Task: estimate the hybrid DFT (HSE06) result for Ag4Y4Se3STe4 (space group No. 6) ([001], [010] shear strain component = +1.8%) (remark: doubtful).
Answer: me* 0.58 m_e

Experimentally, Ba2LaBiO6 (C2/m) has a band gap of 1.6 eV (optical absorption).
Q: What does GW (G0W0@r²SCAN) give for Ba2LaBiO6 (space group C2/m)?
A: The calculated min. direct gap is 3.932 eV.

Q: What does r²SCAN+D3(BJ) give for VSeS (space group No. 166) (remark: doubtful: a missing or small moment may come from starting with too little spin, or none)?
A: The average DOS within approximately ±0.2 eV of the Fermi level is 0.795 states/eV per atom.

Q: What does DFT-PBEsol give for In2CS (space group P-4m2)?
A: The elastic constant C13 is 67.05 GPa, the elastic constant C33 is 125.9 GPa, the elastic constant C44 is 42.46 GPa, the Poisson's ratio νH in the Hill approximation is 0.311, the vL (polycrystal) is 4.932 km s⁻¹ and the polycrystalline transverse sound velocity is 2.581 km s⁻¹.

Q: What does DFT (r2SCAN) give for W6NbTa (space group No. 123) ((001) biaxial strain, ε = +2%)?
A: The unit-cell edge length a is 4.617 Å, the c lattice constant is 6.298 Å, the ρ is 17.03 g/cm^3, the mean nearest-neighbour distance is 2.794 Å, the minimum distance from W to its nearest neighbors is 2.793 Å and the largest W–ligand distance in the first coordination shell is 2.795 Å.

Task: estimate the SCAN result for Fe6HfGe6 (space group No. 191) (-2.4% (10-10) biaxial strain, out-of-plane dimension fixed).
Answer: calculated energy band gap 0.00 eV

Task: estimate the DFT-PBEsol result for Ga2Ge2O7 (space group No. 15).
Answer: atomic volume 12.1 A^3/atom

Q: What does PBEsol+DMFT give for CuTiS3 (space group P21/m)?
A: The largest lasting magnetic moment of any d shell in the paramagnetic regime is 0.022 μB, the maximum equal-time d-shell moment is 1.479 μB and the quasiparticle mass renormalisation is 1.051.